Computed values

With DFT-PBE, we obtain for cubic AlAg3 (space group Pm-3m) a lattice constant a of 4.093 Å, a ρ of 8.492 g/cm³ and an avg. NN distance r_NN of 2.894 Å. When AlAg3 (Mn type (cP20), P4332) is measured, the density is 8.7 g/cm³.

With DFT-PBE, we obtain for rhombohedral NaInO2 (space group R-3m) ((0001) plane strained biaxially by +0.8%) a calculated energy gap of 1.86 eV. When unstrained NaInO2 (R-3m) is measured, the band gap is 3.85 eV (powder, diffuse reflectance).

With rVV10, we obtain for Pb2SnZrO6 (space group P4/mmm) (remark: doubtful: it includes the strain energy of another functional's geometry) a formation energy per atom of -2.12 eV per atom.

Calculations on orthorhombic Al3B4N6P (space group Imm2) (+3% equibiaxial strain in (100), other strain components zero) with DFT-PBE yield an electronic density of states near the Fermi level (within about 0.4 eV) of 0.083 states/eV per atom, a strain energy of 26.52 meV/atom and an average in-plane stress (tensile positive) of 15.50 GPa.

Calculations on orthorhombic FeSn2 (space group Fmmm) (-1% axial strain in the [001] direction) with DFT-PBEsol yield a calculated energy gap of 0.00 eV.

Calculations on ilmenite-type MgSnO3 (space group R-3) (-0.75% axial strain in the [0001] direction) with SevenNet-0 (machine-learned potential) yield a strain energy of 0.338 meV/atom and a uniaxial stress (tension positive) of -1.217 GPa.

With DFT-PBE, we obtain for Rb2MnSe2 (space group Ibam) a lattice constant a of 7.354 Å, a b of 13.87 Å, a cell length c of 6.691 Å, a ρ of 3.736 g/cm³, an avg. NN distance r_NN of 2.948 Å and a shortest Rb–X distance (X in the first shell) of 3.510 Å. Measurements on it find a = 7.352, b = 13.711, c = 6.574 Å (diffraction, on the paper's own axes).

Calculations on Ca2AuInO4 (space group P4/mmm) with DFT-PBE yield an electronic density of states near the Fermi level (within about 0.2 eV) of 0.154 states/eV per atom.